| formula | space group | system | functional | remark | result | measured |
|---|---|---|---|---|---|---|
| ordered Mg0.5Cd0.5F2 | Cmmm | (100)-oriented surface, 10.4 Å slab | GGA-PBEsol | - | calculated band gap 3.18 eV | - |
| Li4H4SeSO10 | P1 | - | GGA-PBE | doubtful: it includes the strain energy of another functional's geometry | energy of mixing from Li2H2SeO5 and Li2H2SO5 in the P21 structure 0.620 meV/atom | - |
| ordered GaP0.25As0.75 | R3m | (11-20)-oriented surface, 10.1 Å slab | GGA-PBEsol | - | electron affinity 4.07 eV | - |
| InSe | Pnnm | (010) surface, 5.6 Å film | GGA-PBE | - | work function 4.74 eV | InSe (R3m): work function = 4.5 eV ((001) face, XPS secondary-electron cutoff) |
| wurtzite AlN | P63mc | - | PET-OMat-S (machine-learned potential) | - | volume 10.6 Å³/atom | volume = 10.43 Å³/atom (diffraction) |
| ordered TiSnS2.5Te1.5 | Pm | chlorine-on-sulfur substitution (ClS) (site 4 of 5), 20% Cl-doped | LDA+SOC | - | density of states within about 0.4 eV of the Fermi level 0.371 states/eV per atom | - |
| cubic BaTiO3 | Pm-3m | - | GGA-PBE | - | highest zone-centre vibration of the computed cell 709.0 cm⁻¹ | - |
| NaCrSe2 | R-3m | - | DFT-LDA | - | largest spin moment on one atom 3.370 μB | ordered moment = 2.36 μB (for Cr, powder neutron diffraction) |